Mg2ZnBN3 (P63/mmc) was studied in AM05, where its computed band gap Eg equals 0.98 eV.
Mn3FePd4 (P2/m) (+1% biaxial strain in the (001) plane) was studied in r2SCAN, where its computed band gap Eg equals 0.00 eV.
wolframite-type ZnWO4 was studied in HSE06, where its computed band gap Eg equals 4.46 eV.
K2TeI6 (R-3) was studied in r2SCAN+D3(BJ), where its computed band gap Eg equals 1.84 eV. In experiments on K2TeI6 (P21/c), the optical gap is 1.38 eV (optical).
HgIn4P4Te (R3m) was studied in HSE06, where its computed band gap Eg equals 0.35 eV.
PbMn2N3 (Cmcm) was studied in PBEsol, where its computed band gap Eg equals 0.00 eV.
Within AM05, LaRuCoSi2 (I-4m2) is found to have a computed band gap Eg of 0.00 eV.
Heusler MnCo2Si (Fm-3m) (+2.4% biaxial strain in the (001) plane) was studied in LDA, where its computed band gap Eg equals 0.00 eV. When unstrained MnCo2Si (full-Heusler, Fm-3m) is measured, the band gap is 0 eV (metallic, no gap).
Within HSE06, ZnSiP2 (Pna21) (-1.5% uniaxial strain along [100]) is found to have a computed band gap Eg of 2.06 eV. Experiment gives unstrained ZnSiP2 (chalcopyrite, I-42d) a band gap of 2.07 eV (pseudodirect).
C2H6Zn (P21/c) (at 8 GPa) was studied in HSE12s, where its computed band gap Eg equals 4.99 eV.
Within LAK, cubic perovskite SrTiO3 (+4.5% shear strain between [001] and [110]) is found to have a computed band gap Eg of 2.28 eV. In experiments on unstrained SrTiO3 (Pm-3m), the band gap is 3.2 eV (powder, photoelectrochemical photocurrent spectrum).
Within HSE12s, LaCrCl2F4 (I4/mmm) (+2% biaxial strain in the (001) plane) is found to have a computed band gap Eg of 4.71 eV.